Computed values

[PBE0@PBE] Hg2ZnTe3 [No. 5], +0.5% uniaxial strain along [001]: theoretical lowest direct band-gap energy E_dir = 1.750 eV
[TPSS] Ag3AsS3 [R3c], -1.2% biaxial strain in the (0001) plane: theoretical lowest direct band-gap energy E_dir = 1.537 eV [lab value: unstrained Ag3AsS3 (R3c): smallest direct gap = 2.17 eV (optical absorption)]
[PBE+D3(BJ)] TaWS2Se2 [P3m1], at 2 GPa: relative change in volume ΔV/V_0 = -3.342 %
[WC] MnS [No. 194], at 9 GPa (remark: doubtful): ⟨v_F⟩ = 2.593 10⁵ m/s
[DFT (PBE)] Zr6Mn7Al16 [No. 225]: E_form = -0.36 eV/atom
[r²SCAN+rVV10] AuAg9In2 [No. 65], -1.6% uniaxial strain along [100]: mean density of states in a window of roughly ±0.4 eV centred on E_F = 0.274 states/eV per atom
[DFT (PBE)] TaNbW2 [C2/m], C2/m order with 44% unlike pairs: E_form = -0.06 eV/atom
[DFT (PBEsol)] BaCa2F6 [No. 164]: length of lattice vector a = 4.042 Å, lattice constant c = 19.61 Å, density ρ = 3.967 g/cc, mean nearest-neighbour distance = 2.369 Å
[DFT (PBEsol)] ordered Cd0.5Zn0.5S [No. 160]: E_form = -0.69 eV/atom
[GW (G0W0@PBE)] AlNbO4 [No. 115], on the lattice of ScNbO4: theoretical lowest direct band-gap energy E_dir = 3.082 eV
[PBE+U] Sr2LuMn3O7 [Pmmm]: net spin moment = 1.00 μB/atom
[DFT (PBE)] MgMnBr4, isolated sheet: net spin moment = 0.83 μB/atom